Simulation summary

Cd3In3P3Se2S (Cm), at 1 GPa
functional: HSE06
remark: without LO-TO splitting
top zone-centre optical mode: 352 cm⁻¹

cubic PtAg$_{3}$ (Pm$\bar{3}$m), at 8 GPa
functional: EAM (force field)
remark: without LO-TO splitting
top zone-centre optical mode: 213 cm⁻¹

tetragonal CuZr$_{2}$Sb$_{3}$ (P$\bar{4}$m2)
functional: r2SCAN
remark: without LO-TO splitting
top zone-centre optical mode: 205 cm⁻¹

tetragonal Ga$_{2}$Te$_{5}$ (I4/m)
functional: PBEsol
remark: without LO-TO splitting
top zone-centre optical mode: 227 cm⁻¹

TiTa7 (P4/mmm)
functional: r2SCAN
remark: without LO-TO splitting
top zone-centre optical mode: 209 cm⁻¹

tetragonal ordered Cd$_{0.5}$Mg$_{0.5}$Se (P4/mmm)
functional: LDA
remark: without LO-TO splitting
top zone-centre optical mode: 189 cm⁻¹

rhombohedral ScY$_{2}$Ga$_{2}$N$_{5}$ (R3m)
functional: HSE06
remark: without LO-TO splitting
top zone-centre optical mode: 709 cm⁻¹

Zr2Te (P-3m1)
functional: vdW-DF-cx
remark: without LO-TO splitting
top zone-centre optical mode: 249 cm⁻¹

cubic ScZr$_{3}$C (Pm$\bar{3}$m)
functional: HSE06
remark: without LO-TO splitting
top zone-centre optical mode: 515 cm⁻¹

tetragonal B$_{5}$N$_{2}$P$_{2}$As (I$\bar{4}$m2)
functional: r2SCAN
remark: without LO-TO splitting
top zone-centre optical mode: 940 cm⁻¹

triclinic ordered LiSnBr$_{0.5}$Cl$_{2.5}$ (P1)
functional: HSEsol
remark: without LO-TO splitting
top zone-centre optical mode: 303 cm⁻¹

MgHgZn2S4 (R3m), +2.4% biaxial strain in the (0001) plane, other dimensions held
functional: r2SCAN
remark: without LO-TO splitting
top zone-centre optical mode: 362 cm⁻¹

cubic HfFe$_{5}$ (F$\bar{4}$3m), +3.6% uniaxial strain along [110], other dimensions held
functional: r2SCAN
remark: without LO-TO splitting
top zone-centre optical mode: 385 cm⁻¹

MnFeZn4 (P4/mmm), -0.8% uniaxial strain along [100]
functional: r2SCAN
remark: without LO-TO splitting
top zone-centre optical mode: 239 cm⁻¹

rhombohedral LaPt$_{4}$Al$_{3}$ (R$\bar{3}$m), +2.25% biaxial strain in the (11-20) plane
functional: r2SCAN
remark: without LO-TO splitting
top zone-centre optical mode: 329 cm⁻¹

tetragonal ZrGa$_{2}$Ge (P4/mmm)
functional: HSE06
remark: without LO-TO splitting
top zone-centre optical mode: 219 cm⁻¹

Hf$_{2}$AlN MAX phase
functional: r2SCAN
remark: without LO-TO splitting
top zone-centre optical mode: 534 cm⁻¹

AlB2 (P6/mmm), +1% uniaxial strain along [0001]
functional: PBEsol
remark: without LO-TO splitting
top zone-centre optical mode: 988 cm⁻¹
experiment: unstrained AlB2 (hexagonal AlB2-type, P6/mmm): highest zone-centre phonon 980 cm⁻¹ (Raman scattering)

cubic LiCu$_{2}$Ge (Fm$\bar{3}$m)
functional: PBEsol
remark: without LO-TO splitting
top zone-centre optical mode: 410 cm⁻¹

TlScTe2 (R3m)
functional: PET-OMat-S (machine-learned potential)
remark: without LO-TO splitting
top zone-centre optical mode: 224 cm⁻¹

tetragonal MoNi (P4/mmm), on the lattice of MoIr
functional: PBEsol
remark: without LO-TO splitting
top zone-centre optical mode: 152 cm⁻¹

cubic Ti$_{3}$Cu (Pm$\bar{3}$n)
functional: HISS+SOC
remark: without LO-TO splitting
top zone-centre optical mode: 302 cm⁻¹

Sn3Cd2HgTe6 (P3m1)
functional: HSE06
remark: without LO-TO splitting
top zone-centre optical mode: 152 cm⁻¹

GaB2P3 (P3m1)
functional: r2SCAN
remark: without LO-TO splitting
top zone-centre optical mode: 766 cm⁻¹

rhombohedral FeNi$_{2}$Ag (R$\bar{3}$m)
functional: HSE06
remark: without LO-TO splitting
top zone-centre optical mode: 261 cm⁻¹

cubic InNiSb (F$\bar{4}$3m)
functional: vdW-DF3-opt2
remark: without LO-TO splitting
top zone-centre optical mode: 153 cm⁻¹

cubic MnGe (P2$_{1}$3), at 5 GPa
functional: PBEsol
remark: without LO-TO splitting
top zone-centre optical mode: 343 cm⁻¹

trigonal CsSrScI$_{6}$ (P312)
functional: PBEsol
remark: without LO-TO splitting
top zone-centre optical mode: 215 cm⁻¹

NaLiMgS2 (I-4m2)
functional: PBEsol
remark: without LO-TO splitting
top zone-centre optical mode: 437 cm⁻¹

wolframite-type NiMoO$_{4}$
functional: HSE06
remark: not the ground state; without LO-TO splitting
top zone-centre optical mode: 898 cm⁻¹
experiment: highest zone-centre phonon 852 cm⁻¹ (polycrystal, 295 K, Raman spectroscopy)

SiSe2 (I-42d), +1.2% biaxial strain in the (001) plane
functional: r2SCAN
remark: without LO-TO splitting
top zone-centre optical mode: 449 cm⁻¹
experiment: unstrained SiSe2 (bulk chain structure of edge-sharing tetrahedra, Ibam): highest zone-centre phonon 515 cm⁻¹ (Raman)

Ir2Si (P-62m)
functional: PET-OMat-S (machine-learned potential)
remark: without LO-TO splitting
top zone-centre optical mode: 443 cm⁻¹